{"formula": "Pd2Tl3", "sg": "#164", "xc": "RPA@r2SCAN", "ΔHf [eV atom⁻¹]": -0.2}
{"formula": "MgSnN2", "sg": "#160", "xc": "r²SCAN", "mass density [g/cm³]": 5.049, "mean distance to the closest neighbouring atom [Å]": 2.045, "lattice parameter along the a axis [Å]": 3.406, "c [Å]": 16.79, "average distance from the Sn site to its first coordination shell [Å]": 1.990}
{"formula": "chalcopyrite CdGeAs2", "sg": "I-42d", "experiment": "band gap = 0.56 eV (295 K, infrared transmission)", "xc": "HSE", "calculated E_gap [eV]": 0.4}
{"formula": "NaMnCl3", "sg": "R-3", "case": "+3% biaxial strain in the (11-20) plane", "xc": "HSE", "lowest optical phonon frequency at Γ (imaginary shown as negative) [1/cm]": 80.51}